MACE-MPA-0 (machine-learned potential) gives a (010)-oriented orthorhombic Ga1 O4 Ta1 surface [Pbcn, no. 60] (5.8 Å slab) a surface energy γ of 0.41 J m⁻².
r2SCAN meta-GGA gives a (11-20)-oriented rhombohedral C2 Si1 Ti1 surface [R3m, no. 160] (7.9 Å slab) an average nearest-neighbor distance ⟨d_NN⟩ of 1.897 Å, a slab thickness between the outermost nuclei of 6.310 Å and a minimum atomic pair distance r_min of 1.778 Å.
BLYP predicts that Cs2LiCrBr6 [P-3m1] (remark: doubtful: it includes the strain energy of another functional's geometry) has a formation energy from the elements of -1.58 eV per atom.
r2SCAN meta-GGA predicts that a neutral Nb vacancy in Zr4Nb2C3N3 [C2/m] (36-atom cell) has a mean radial displacement of the defect's first coordination shell (positive outward) of 0.133 Å and a maximum change in position of a host atom of 0.185 Å.
optB88-vdW predicts that a selenium-on-sulfur substitution (Se_S) in 2H-NbS2 (1 out of 16) (remark: doubtful: the cells may differ in a second way, such as a distortion that only some of them made, so their differences needn't come from the stated change) has an electronic DOS in a window of about ±0.4 eV centered on the Fermi energy of 0.666 states/eV per atom.
DFT-LDA gives a (110)-oriented tetragonal Ba1 Ca4 Zn1 surface [P4/mmm, no. 123] (5.4 Å slab) a work function Φ of 2.76 eV.
HSE06 hybrid DFT gives a (110)-oriented cubic Mg1 Rh1 Ru1 Si1 surface [F-43m, no. 216] (10.5 Å slab) a calculated band-gap energy of 0.00 eV.
HSE06 hybrid DFT predicts that a neutral Zr vacancy (site 2 of 4) in CaPb3Zr4O12 [P1] (40-atom cell, from the pure elements) has an E_f of 13.65 eV.
HSEsol gives a sheet of TiSnPtS6 [Cm] (1 layer) a calculated E_g (direct) of 1.715 eV.
HSE12s predicts that trigonal S8 Sn3 Zr1 [P3m1, no. 156] has a calculated largest gap near E_F of 1.949 eV and a calculated HOMO-LUMO gap of 1.949 eV.
HSE06 hybrid DFT predicts that a neutral vacancy on the aluminum sublattice (V_Al) (14-fold site) in tetragonal Al8 Fe4 Lu1 [I4/mmm, no. 139] (26-site supercell) has an electronic DOS in a window of about ±0.4 eV centered on the Fermi energy of 0.323 states/eV per atom, a spin polarization near E_F of -20.43 % and a largest on-site spin moment of 2.679 Bohr magnetons.
r2SCAN+rVV10 gives tetragonal Al1 Zn1 Zr2 [I4/mmm, no. 139] an electronic DOS in a window of about ±0.4 eV centered on the Fermi energy of 0.689 states/eV per atom.
r2SCAN meta-GGA predicts that ScAgTiSeS3 [C2/m] has a volume of 21.3 Å³ per atom.
r2SCAN meta-GGA gives monoclinic Lu1 O4 W1 [C2/c, no. 15] a formation energy from the elements of -2.89 eV per atom.
r2SCAN meta-GGA predicts that a (100)-oriented tetragonal Rh2 Si1 Ti1 surface [I4/mmm, no. 139] (7.8 Å slab) has an average nearest-neighbor distance ⟨d_NN⟩ of 2.524 Å, a slab thickness between the outermost nuclei of 6.256 Å and a minimum atomic pair distance r_min of 2.507 Å.
r2SCAN+SOC gives a (010)-oriented monoclinic Bi3 Se3 Te1 surface [P2_1/m, no. 11] (10.1 Å slab) (remark: doubtful: it includes the strain energy of another functional's geometry) a surface energy γ of 0.22 J m⁻².
HSE06 hybrid DFT predicts that neutral antisite zinc on the aluminum sublattice (Zn_Al) (13-fold site) in trigonal Al6 Rh1 Zn2 [P31m, no. 157] (27-site supercell) has an electronic DOS in a window of about ±0.4 eV centered on the Fermi energy of 0.297 states/eV per atom.
DFT-LDA predicts that the (001) surface of Ge3Si [P21/m] (13.0 Å film, hydrogen-capped) (remark: doubtful: it includes the strain energy of another functional's geometry) has a γ (relative to bulk and molecular H2) of 0.180 J m⁻².
vdW-DF3-opt1 gives orthorhombic C1 Fe2 Sc1 Si1 [Cmcm, no. 63] an electronic DOS in a window of about ±0.4 eV centered on the Fermi energy of 0.842 states/eV per atom.
DFT-LDA predicts that tellurium on a lattice site (Te_At) in a sheet of At (1 out of 32) has a total spin magnetic moment of the cell of 1 Bohr magnetons and a largest on-site spin moment of 0.468 Bohr magnetons.
r2SCAN meta-GGA gives the (110) surface of Fe2PtPd [P4/mmm] (5.7 Å film) a magnetization M of 1.80 μB per atom.
HSE06 hybrid DFT gives tetragonal Co2 Ru1 Ta1 [I4/mmm, no. 139] an electronic DOS in a window of about ±0.2 eV centered on the Fermi energy of 0.473 states/eV per atom and a mean magnitude of the group velocity on the Fermi surface of 4.956 10⁵ m/s.
In the lab, GdNbO4 (C2/c) shows an optical gap of 4.93 eV (from a fit that allows for excitons, at an unstated temperature, by diffuse reflectance, on a powder). HSEsol predicts that a (110)-oriented fergusonite GdNbO4 surface (4.8 Å slab) (remark: doubtful: the k-points may have missed a band edge, or a crossing of bands) has a calculated band-gap energy of 5.41 eV.
GGA-PBEsol gives tetragonal Mo4 Nb3 W1 [P4/mmm, no. 123] an elastic stiffness c33 of 428.1 GPa, an elastic stiffness c44 of 75.09 GPa and a VRH Poisson's ratio of 0.325.
mBEEF gives neutral antisite titanium on the aluminum sublattice (Ti_Al) (next to 8 Al and 4 Ti) in tetragonal Al5 Ti4 [I4/mmm, no. 139] (27-atom host supercell, Al-rich regime) (remark: doubtful: it includes the strain energy of another functional's geometry) an E_f of 1.82 eV.
vdW-DF2 predicts that a (110)-oriented tetragonal Au2 Br1 Cs3 surface [P4/mmm, no. 123] (11.9 Å slab) has an electron affinity χ of 2.40 eV.
r2SCAN+SOC predicts that a nitrogen-on-sulfur substitution (N_S) (site 1 of 3) in orthorhombic Cd1 Pb5 S3 Se3 [Pmm2, no. 25] (1 out of 6) (remark: doubtful: it includes the strain energy of another functional's geometry) has a substitution energy of 3.62 eV.
PBEsol+U gives neutral antisite chromium on the palladium sublattice (Cr_Pd) in a sheet of Cr1 O6 Pd2 (27-site supercell) (remark: doubtful) a work function Φ of 7.58 eV.
r2SCAN meta-GGA predicts that rhombohedral Ga2 Pd1 Sr1 [R-3m, no. 166] has an electronic DOS in a window of about ±0.2 eV centered on the Fermi energy of 0.749 states/eV per atom and a mean magnitude of the group velocity on the Fermi surface of 4.782 10⁵ m/s.
r2SCAN meta-GGA gives a hafnium-on-aluminum substitution (Hf_Al) in orthorhombic perovskite ScAlO3 (1 out of 8) (remark: doubtful: differences from other cells or methods may come from unequal k-meshes, smearings or other settings) a largest on-site spin moment of 0.161 Bohr magnetons.
HSE06 hybrid DFT predicts that a thin (101)-oriented layer of Co1 Nb2 (thickness: approx. 10 Å) has a work function Φ of 4.04 eV.
GGA-PBEsol gives neutral antisite rhodium on the zinc sublattice (Rh_Zn) (next to 12 Zn) in cubic Rh1 Zn7 [Fm-3m, no. 225] (32-atom host supercell, Rh-rich regime) an E_f of -1.31 eV.